ordered Sc$_{0.5}$In$_{0.5}$N (P$\bar{3}$m1, no. 164)
functional: PET-OMAD-S (machine-learned potential)
K$_{0}$: 187 GPa

Ba$_{2}$OS$_{3}$Ti (Immm, no. 71)
functional: HSE06 hybrid DFT
K$_{0}$: 72 GPa

AsCa$_{2}$Mn$_{4}$N$_{2}$P (Amm2, no. 38)
functional: PET-OMat-S (machine-learned potential)
remark: not the ground state
K$_{0}$: 134 GPa

Al$_{6}$Ge$_{2}$Rh (P$\bar{6}$2m, no. 189)
functional: PET-OMAD-S (machine-learned potential)
K$_{0}$: 88 GPa

AsF$_{3}$O$_{4}$Sn$_{3}$ (R3, no. 146)
functional: DFT (PBEsol)
K$_{0}$: 12 GPa

IrPt (Pmmn, no. 59)
functional: DFT (PBEsol)
K$_{0}$: 335 GPa
observed: Ir0.5Pt0.5 (fcc solid solution, Fm-3m): bulk modulus = 321 GPa (300 K, synchrotron XRD in diamond anvil cell)

ScAg5Si (P4/mmm)
functional: MACE-MPA-0 (machine-learned potential)
K$_{0}$: 75 GPa

Al$_{2}$ClCuSe$_{3}$ (Cm, no. 8)
functional: DFT (PBEsol)
K$_{0}$: 34 GPa

FeNbNiSi$_{2}$ (I$\bar{4}$m2, no. 119)
functional: HSE06 hybrid DFT
K$_{0}$: 223 GPa

AgI$_{4}$Rb$_{3}$ (Cmmm, no. 65)
functional: PET-OMat-S (machine-learned potential)
K$_{0}$: 6 GPa

B$_{2}$BaGeO$_{6}$ (R$\bar{3}$, no. 148)
functional: MACE-MPA-0 (machine-learned potential)
K$_{0}$: 105 GPa

Cu2TeCl6 (R-3)
functional: rVV10
K$_{0}$: 20 GPa

Al$_{2}$B$_{2}$CaO$_{7}$ (R32, no. 155)
functional: DFT (PBEsol)
K$_{0}$: 102 GPa

PtSiTi (P6$_{3}$mc, no. 186)
functional: DFT (PBEsol)
K$_{0}$: 177 GPa

NbV4Ge (Cmmm)
functional: DFT (PBEsol)
K$_{0}$: 192 GPa

CoP$_{4}$PtW$_{2}$ (P$\bar{3}$m1, no. 164)
functional: SevenNet-0 (machine-learned potential)
remark: doubtful: it relaxed to a cell whose proportions differ from the given one's by over 8%
K$_{0}$: 178 GPa

MgPd$_{6}$W (P4/mmm, no. 123)
functional: DFT (PBEsol)
K$_{0}$: 191 GPa

K2Na2HgAs2 (R-3m)
functional: DFT (PBEsol)
K$_{0}$: 18 GPa

Ge$_{2}$TiW (P$\bar{6}$m2, no. 187)
functional: DFT (PBEsol)
K$_{0}$: 169 GPa

Cs2RbInF4 (P2/m)
functional: HSE12s
K$_{0}$: 27 GPa

Ti4AgZn (P4/mmm)
functional: DFT (PBEsol)
K$_{0}$: 125 GPa

Si$_{5}$Sn (Cmc2$_{1}$, no. 36)
functional: PET-OMAD-S (machine-learned potential)
K$_{0}$: 67 GPa

RbMgBiCl6 (P312)
functional: DFT (PBEsol)
K$_{0}$: 15 GPa

GaMoNi (Imma, no. 74)
functional: DFT (PBEsol)
K$_{0}$: 230 GPa